Simulation summary

γ-ZrH was studied in r²SCAN, where its density equals 5.84 g/cm^3, its signed distance to the hull of all other phases (positive above) equals -11 meV/atom, its cohesive energy E_c equals 4.49 eV per atom and its density of states at the Fermi level equals 0.43 per eV per atom.
The (101̄1) facet of Ir₃Mg₂Si in R3̄m was studied in r²SCAN, where its surface energy per unit area equals 1.76 J/m2.
MoZrGe in Pnma was studied in r²SCAN, where its B_0 equals 179 GPa.
Within RPBE, the (011̄5) facet of Zr₂SbAs in R3m is found to have a N adsorption energy (RPBE) of -0.72 eV.
The (301) facet of Pt₄Ni₅ in I4/mmm was studied in r²SCAN, where its E_ads(H) from r2SCAN equals -0.554 eV, its CO adsorption energy using the regularized-restored SCAN (r²SCAN) functional equals -1.90 eV and its r2SCAN adsorption energy of H relative to that of CO equals 1.35 eV.
A V_Cu⁰ center in MgCu₂GeTe₄ in I4̄2m was studied in r²SCAN, where its change in net spin moment caused by a single vacancy equals 0.00 μB.
Within r2SCAN+rVV10, NdH₂Br in R3̄m is found to have a density of 5.40 g/cm^3 and a signed distance to the hull of all other phases (positive above) of -19 meV/atom.
When MgSe (Fm-3m) is measured, the formation enthalpy is -293 kJ/mol (powder, tabulated experimental enthalpy). Within HSE06+D3, wurtzite MgSe in P6₃mc is found to have a formation energy per atom of -1.41 eV per atom.
The (001) facet of YPS₄ in P1̄ was studied in band alignment in G0W0 (on r2SCAN's bands), where its ionization energy (G0W0) equals 7.71 eV and its E_vac − E_CBM (G0W0, most stable face) equals 4.11 eV.
Within r²SCAN, the (201) facet of Hf₃ScN₄ in C2/m is found to have a surface energy per unit area of 2.06 J/m2.
Within G0W0 from r2SCAN, with the vacuum from r2SCAN, the (110) surface of rutile GeO2 in P42/mnm is found to have an ionization energy (G0W0) of 9.90 eV and a G0W0 electron affinity of 5.50 eV.
Within r²SCAN, the (121) facet of NiCoZr in Imma is found to have a surface energy per unit area of 2.22 J/m2.
The (010) surface of Cu2CdGeSe3S in Cm was studied in r²SCAN (remark: on (010), next to Cu), where its r2SCAN CH₄* dissociation barrier equals 1.72 eV, its E_a(CH₄(g) dissociative adsorption, r2SCAN) equals 1.571 eV and its CH₄ dissociation TS energy (r2SCAN) equals 1.57 eV.
Within r²SCAN, RuFe₁₅P₆₄ in C2 is found to have a B_0 of 147 GPa.
Within r2SCAN+rVV10, AlSiSe in R3̄m is found to have a modulus of rigidity of 24 GPa and a Young's modulus of 60 GPa.
The (011̄5) facet of DyNd in R3m was studied in r2SCAN+rVV10, where its surface energy per unit area equals 1.12 J/m2.
Be₂Ca₃Si₄ in P6̄2m was studied in r²SCAN, where its net magnetization equals 0.00 Bohr magnetons per atom.
Within GGA-PBEsol, the (110) facet of GaCaN in P4/nmm is found to have an electron work function of 3.40 eV.
Measurements on Zn3CdSe4 (alloy, F-43m) find a band gap of 2.46 eV (film, 15 K, photoluminescence). Zn₃CdSe₄ in P4̄3m was studied in HSE, where its calculated energy gap equals 2.15 eV.
AlBa₂Te₄ in P2₁/m was studied in r2SCAN+rVV10, where its density equals 5.29 g/cm^3, its signed distance to the hull of all other phases (positive above) equals 17 meV/atom, its cohesive energy E_c equals 4.03 eV per atom and its density of states at the Fermi level equals 0.07 per eV per atom.
Within band alignment (HSE06, as a correction to r2SCAN+rVV10), the (110) facet of zinc blende CuBr is found to have a CBM energy above the H⁺/H₂ level at pH 7 (HSE06) of 0.03 eV, a band-edge overpotential for oxygen evolution χ(O₂) at pH 7 (HSE06) of 0.96 eV and a limiting overpotential available for splitting neutral water on the most stable crystal face at the HSE06 level of 0.03 eV.
Within r2SCAN+rVV10, LiCuTe in P4/nmm is found to have a modulus of rigidity of 18 GPa and a Young's modulus of 47 GPa.
As measured, PbS (Fm-3m) has a formation enthalpy of -100.4 kJ/mol, or -0.5203 eV/atom (298 K). Within vdW-DF3-opt2, PbS in Cmcm is found to have a formation energy per atom of -0.56 eV per atom.
Within r2SCAN, with faces that a learned potential relaxed and DFT didn't, CdMnAl4Se8 in P-4 is found to have a nanoparticle formation energy ΔE_f at a size of 5 nm, using slab models relaxed only with a machine-learned interatomic potential of -0.847 eV per atom.